[PBEsol+DMFT] copper manganese telluride Cu4MnTe4 [I-42m]: calculated band gap = 0.0 eV
[TASK] Cd3ZnS3Se [Amm2]: hole mass (harmonic mean over directions) = 0.454 m_e, median energy of the optical transitions = 7.351 eV
[PBEsol] Ni2CuIn4 intermetallic [R-3m], same cell size and shape as Ni2CuSn4: elastic constant C33 = 113.5 GPa, elastic constant C44 = 40.44 GPa, Poisson's ratio (Hill average) = 0.374, longitudinal speed of sound in a polycrystal = 3.897 km/s, transverse speed of sound in a polycrystal = 1.747 km/s, elastic Debye temperature = 222.4 K
[vdW-DF2] Au3PO4 [P-43m]: volume = 17 Å³/atom
[r²SCAN] phi-AgIn2 [I4/mcm], [110] axis strained uniaxially by +0.5% (remark: doubtful: the k-mesh, or the interpolation on it, may be too coarse): lattice constant a = 6.854 Å, lattice constant c = 5.734 Å, mean transverse strain = -0.237 % [experiment: unstrained AgIn2 (tetragonal, I4/mcm): a = 6.869, c = 5.604 Å]
[MACE-MPA-0 (machine-learned potential)] Y6WO12 [R-3], +1% uniaxial strain along [0001]: volume = 14 Å³/atom [experiment: unstrained Y6WO12 (R-3): volume = 13.45 Å³/atom (diffraction)]
[LDA] PtAl5 intermetallic [P-3m1]: density of states within about 0.2 eV of the Fermi level = 0.389 states/eV per atom
[r²SCAN] barium molybdenum hydride BaMoH6 [R-3m] (remark: doubtful: it relaxed to a cell whose proportions differ from the given one's by over 8%): magnetic moment = 0.3 μB/atom
[WC] Ga3AlN3Sb [Pm]: density of states within about 0.2 eV of the Fermi level = 0.184 states/eV per atom
[r²SCAN] Fe8Pt6CoPd intermetallic [P-1], 20 GPa: longest distance from Pt to its first shell of neighbours = 2.738 Å, change in volume = -7.709 %
[r2SCAN0] GaB4As3PSb [P1], 6 GPa: calculated smallest direct gap = 3.188 eV
[r²SCAN] CuFeBr2I2 [P1]: formation energy = -0.6 eV/atom
[HSE06] TaRhCoZn intermetallic [I-4m2]: calculated band gap = 0.0 eV
[r²SCAN] Hf2Co2Ag intermetallic [P4/mbm]: shear modulus (Hill average) = 67.31 GPa, Young's modulus (Hill average) = 176.5 GPa, elastic constant C11 = 224.9 GPa, elastic constant C12 = 123.7 GPa, elastic constant C13 = 112.8 GPa, elastic constant C33 = 257.3 GPa
[r2SCAN+D3(BJ)] C10H8Br2Cl2N2Pt [P-1]: volume = 13 Å³/atom [experiment: volume = 13.07 Å³/atom (150 K, diffraction)]
[r²SCAN] AlPS2Se2 [P1]: electron effective mass = 0.77 m_e
[PBEsol] Pt4SiGe3 [Pmm2]: volume = 20 Å³/atom
[PBEsol] Sc2CuGa2 [Amm2]: volume = 17 Å³/atom
[HSEsol] calcium bismuth oxide Ca7Bi3O2 [I4/mmm]: density of states within about 0.4 eV of the Fermi level = 0.325 states/eV per atom
[HSE06] UAuGa intermetallic [P63/mmc]: density of states within about 0.2 eV of the Fermi level = 0.357 states/eV per atom, spin polarisation near the Fermi level = 4.08 %, largest spin moment on one atom = 2.579 μB
[PBEsol] magnesium niobium oxide Mg2NbO3 [C2/m] (remark: doubtful: it relaxed to a cell whose proportions differ from the given one's by over 8%): density of states within about 0.4 eV of the Fermi level = 0.333 states/eV per atom
[HSE06] GeSeTe, sheet, +0.5% biaxial strain in its plane: calculated band gap = 0.0 eV
[PBEsol] indium gallium arsenide In3GaAs4 [I4/mmm], 1.5 GPa: volume = 21 Å³/atom
[PBEsol] Hf5Mn4Ru intermetallic [P4/mmm]: magnetic moment = 0.3 μB/atom